Computed values

Q: What does GGA-PBE give for BaSr2Sn3O9 [P-3m1]?
A: The volume is 14 Å³ per atom.

Q: What does r²SCAN give for AlSc2InN4 [P2/m]?
A: The volume is 11 Å³ per atom.

Task: estimate the GGA-PBE result for Ba2SrZr2SnO9 [Cmmm].
Answer: volume 15 Å³ per atom

Task: estimate the LAK result for PbAs2O6 [P-31m].
Answer: volume 13 Å³ per atom

Task: estimate the r²SCAN+D3(BJ) result for Bi3SbTe6 [Cm].
Answer: volume 34 Å³ per atom

Task: estimate the PET-OMat-S (machine-learned potential) result for ScZr3N [Cmcm].
Answer: volume 19 Å³ per atom

Q: What does PBE+D3 give for Ga2Al2SiO8 [C2/m]?
A: The volume is 10 Å³ per atom.

Measurements on Cs2PtI6 (Fm-3m) find a volume of 40.73 Å³/atom (diffraction).
Q: What does GGA-PBEsol give for vacancy-ordered double perovskite cesium hexaiodoplatinate?
A: The volume is 40 Å³ per atom.

Q: What does GGA-PBE give for CsLiTeO4 [I-4]?
A: The volume is 21 Å³ per atom.

Q: What does GGA-PBE give for Au3Bi [Pmmn]?
A: The volume is 22 Å³ per atom.

Experiment gives NiFe (P4/mmm) a volume of 11.49 Å³/atom (diffraction).
Task: estimate the MACE-MPA-0 (machine-learned potential) result for L10 NiFe [P4/mmm].
Answer: volume 11 Å³ per atom

Task: estimate the rigid-ion Morse (force field) result for SnSi3O8 [C2/m].
Answer: volume 9 Å³ per atom

Task: estimate the GGA-PBE result for Na2TaNbO6 [Fm-3m].
Answer: volume 13 Å³ per atom

Task: estimate the PET-OMat-S (machine-learned potential) result for Cs2BrCl [P4/mmm].
Answer: volume 40 Å³ per atom

Task: estimate the GGA-PBE result for TaW [Pm].
Answer: volume 17 Å³ per atom

Q: What does PET-OMat-S (machine-learned potential) give for ZrS2 [P21/c]?
A: The volume is 21 Å³ per atom.